r²SCAN predicts that In2Ga4AsPSb4 [No. 8] (in the In2Al4AsPSb4 lattice) has a DOS within ~0.4 eV of EF of 0.073 states/eV per atom. RPA@r2SCAN gives RbLi2CrO4 [No. 121] (NM calculation) (remark: doubtful: it includes the strain energy of another functional's geometry) an E − E(FM start) of 200.7 meV per Cr atom. HSE06 gives AlIn3N3As [No. 6] a DOS within ~0.2 eV of EF of 0.056 states/eV per atom. r²SCAN predicts that CoNi3Cu4 [No. 160] has a total magnetic moment per atom of 0.45 μB/atom. LDA predicts that Ti5Te4 [No. 87] has a calculated electronic band gap of 0.00 eV. r²SCAN predicts that VCoNiSi3 [R3m] (+2.25% uniaxial strain along [1-100], other dimensions held) has an average nearest-neighbor distance of 2.328 Å, a shortest Si–neighbor distance in the first coordination shell of 2.321 Å and a maximum distance from Si to its first-shell neighbors of 2.706 Å. PBEsol predicts that AlMo5 [No. 65] ((010) in-plane biaxial strain of -1.5%) has a calculated electronic band gap of 0.00 eV. LDA predicts that ZrSnPtS6 [No. 156] has a calculated direct band gap of 1.152 eV. PBEsol predicts that CuAg5Sn2 [No. 6] has a DOS within ~0.2 eV of EF of 0.263 states/eV per atom. In experiments on NiNb2O6 (Pbcn), the volume is 11.16 Å³/atom (diffraction). r²SCAN predicts that nickel niobate [No. 65] (remark: not the ground state) has a volume per atom of 11.3 Å³/atom. OFR2 gives Pt3NiS8 [No. 166] ((10-10) in-plane biaxial strain of +1.6%) a calculated direct band gap of 0.485 eV. PBEsol predicts that Lu2C2N4O [No. 15] has a harmonic mean of the directional hole effective masses of 1.507 m_e. r2SCAN50 gives Rb4AuH3 [No. 69] (in the Cs4AuH3 lattice) a calculated electronic band gap of 5.26 eV. OFR2 gives Sc4CoCu2Ga [R-3m] (remark: doubtful: it includes the strain energy of another functional's geometry) a ΔHf of -0.39 eV per atom. PBEsol predicts that Y2ScNi9 [R-3m] (at 3 GPa) has a relative change in volume ΔV/V0 of -1.868 %. r²SCAN predicts that AgPAsN [No. 1] has a ΔHf of 0.08 eV per atom.